We ran HISS on tetragonal In2GaSbAs2 (I-4m2) and found that its calculated E_gap is 0.52 eV.
When cubic NiGe (P2_13) (on the lattice of NiSi) is calculated with PBEsol, the lowest zone-center optical phonon frequency (negative if imaginary) is 106.4 cm^-1.
We ran r²SCAN on orthorhombic CdSiAsP (I2_12_12_1) (on the lattice of ZnSiAsP) and found that its lowest zone-center optical phonon frequency (negative if imaginary) is 38.48 cm^-1, its ⟨ε_∞⟩ is 10.19 and its static refractive index n(0) averaged over directions is 3.192.
We ran r2SCAN+D3(BJ) on RbLiCl2 (Cmcm) and found that its V/N is 26.1 A^3/atom.
When tetragonal Zr6WPt (I4/mmm) (at 4.5 GPa) is calculated with r²SCAN, the V/N is 20.0 A^3/atom.
We ran PET-MAD-S 1.6 (machine-learned potential) on beta-Mg2Si and found that its V/N is 21.1 A^3/atom. When it is measured, the volume is 21.34 Å³/atom (diffraction).
When monoclinic Ag2In2TeSe3 (C2) is calculated with r²SCAN, the unit cell dimension a is 13.56 Å, the b-axis lattice constant is 6.208 Å, the unit-cell edge length c is 6.278 Å, the mass density is 5.699 g/cm^3, the mean nearest-neighbor separation is 2.648 Å and the lattice angle β of the conventional cell is 116.8 °.
We ran r2SCAN+D3(BJ) on Mo2W2Se7S (Cm) (-0.5% uniaxial strain along [001]) and found that its lowest zone-center optical phonon frequency (negative if imaginary) is 24.69 cm^-1.